Formula	Space group	experiment	Method	Volume per atom [A^3/atom]
FeCo3Ni2 intermetallic	P-62m	-	r2SCAN	10.8
W7Te6S8	P-6	-	r2SCAN+rVV10	22.5
Cs2WO2Cl4	Imm2	-	PBE0	30.2
CuBe	Pm-3m	volume = 9.82 Å³/atom (diffraction)	r2SCAN+rVV10	9.5
MgCu2Sn	Fm-3m	-	r2SCAN	15.9
PtSi2As2	P21/c	-	r2SCAN	18.4
antimony triselenide	P21/m	Sb2Se3 (Pnma): volume = 27.09 Å³/atom (diffraction)	r2SCAN+rVV10	28.6
gamma-lanthanum metaborate	-	LaB3O6 (C2/c): volume = 10.53 Å³/atom (diffraction)	HSE06	8.9
Pt4SnGe3Te4	R3	-	r2SCAN+rVV10	21.2
SnGe3S4	R3	-	HSEsol	22.9
BeGeN2	I-42d	-	HSE06	9.1
Na2Cr3Hf4Si3O24	C2	-	r2SCAN	15.5
tantalum telluride (TaTe)	P4/nmm	-	r2SCAN+D4	24.1
Bi2Ir2O7	P21	-	r2SCAN	12.7
manganese cobalt phosphide (MnCoP8)	P-1	-	r2SCAN	14.6
cadmium antimonide (CdSb2)	I4122	-	r2SCAN+rVV10	31.4
barium iridium aluminum silicide (BaIrAl4Si2)	P4/mmm	-	r2SCAN	19.2
Ru4Ge3Si	R3	-	r2SCAN	14.0
magnesium gallium silicide (Mg6GaSi2)	P-3m1	-	r2SCAN	21.5
scandium hafnium oxide (Sc2Hf5O13)	R3	-	r2SCAN	11.3
AgCu2AsSe4	I-42m	-	HSE06+D3	21.8
cesium telluride (Cs2Te3)	Cmc21	-	r2SCAN+rVV10	44.8
calcium polonide	P63/mmc	-	r2SCAN+rVV10	34.5
neodymium oxytungstate	P212121	Nd2WO6 (C2/c): volume = 13.86 Å³/atom (diffraction)	r2SCAN+U	14.2